Crystal	Symmetry	Case	Functional	Result	measured
ordered Mo0.5W0.5Se2	P-3m1	neutral vacant selenium site (Va_Se) (site 2 of 4), supercell of 36 atoms	HSE06@PBE	theoretical widest gap near the Fermi level 1.175 eV; theoretical gap between filled and empty levels 1.175 eV	Mo0.5W0.5Se2 (monolayer, P63/mmc): optical gap 1.57 eV (monolayer, 300 K, photoluminescence)
ordered Ge0.5Si0.5O2	Cmmm	-	HSE06@PBE	theoretical widest gap near the Fermi level 4.635 eV; theoretical gap between filled and empty levels 4.635 eV	-
TiSiC2	P63mc	scandium-for-titanium substitution (Sc_Ti), substituted fraction x = 1/8	HSE03	theoretical widest gap near the Fermi level 1.434 eV; theoretical gap between filled and empty levels 0.000 eV; net spin moment of the cell 1 μB; largest spin moment on one atom 0.129 μB	-
chalcopyrite BeSiN2	-	-	HSE06@PBE	theoretical widest gap near the Fermi level 4.920 eV; theoretical gap between filled and empty levels 4.920 eV	-